| Crystal | Space group | System | Functional | Remark | Result | experiment |
|---|---|---|---|---|---|---|
| ZrTiCrN3 | Imm2 | - | DFT-PBE | - | lattice constant a 3.075 Å; unit cell dimension b 4.396 Å; cell parameter along the c axis 9.156 Å; density 6.256 g/cm^3; average distance from each atom to its closest neighbor 2.111 Å; shortest interatomic distance 2.071 Å | - |
| ordered Hf0.6Zr0.4N | Immm | - | DFT-PBEsol | - | θ_D from elastic constants 559.8 K | - |
| ordered Hf0.5Zr0.5N | P-3m1 | Va_Hf[0], 32-atom cell | LAK | - | electronic DOS in a window of about ±0.4 eV centered on the Fermi energy 0.254 states/eV per atom | - |
| Ag3Ta | I4/mmm | - | DFT-PBE | - | density 11.97 g/cm^3; average distance from each atom to its closest neighbor 2.833 Å; average distance between Ag and its 12 nearest neighbours 2.979 Å | - |
| Ni | Fm-3m | neutral Ni vacancy, 27-atom cell, from the pure elements | DFT-PBE | - | formation energy E_f 1.54 eV | Ni (Fm-3m): vacancy formation energy 1.6 eV (monovacancy formation enthalpy, quenching) |
| PbSnPCl | P2/m | - | DFT-PBE | - | mean atomic volume 27.7 Å³/atom | - |
| CdHg2Te3 | C2 | under -1.2% of biaxial strain in the (001) plane (on the ordered crystal's own axes) | DFT-PBE | - | lattice constant a 7.840 Å; unit cell dimension b 4.808 Å; cell parameter along the c axis 10.59 Å | - |
| NiCoFe2B4 | Pm | - | PW91 | doubtful: it includes the strain energy of another functional's geometry | formation energy per atom -0.33 eV/atom | - |
| skippenite (Bi2Se2Te) | R-3m | nanosheet, 2 layers | HSE06@PBE | - | computed band gap 1.16 eV | bulk Bi2Se2Te (alloy, R-3m): band gap 0.25 eV (ARPES at 10-80 K) |
| GaAuLi2 | F-43m | - | SCAN | - | electronic DOS in a window of about ±0.4 eV centered on the Fermi energy 0.290 states/eV per atom | - |
| ordered Ga0.6Al0.4P0.2As0.8 | R3m | (11-20)-oriented surface, 4.0 Å film | DFT-PBE | - | VBM depth below vacuum 5.45 eV | - |
| ordered Mg0.25Cd0.75S | P21/m | - | DFT-PBEsol | - | lattice constant a 6.558 Å; unit cell dimension b 3.787 Å; cell parameter along the c axis 12.56 Å; density 5.296 g/cm^3; average distance from each atom to its closest neighbor 2.656 Å; lattice parameter β (conventional cell) 99.98 ° | - |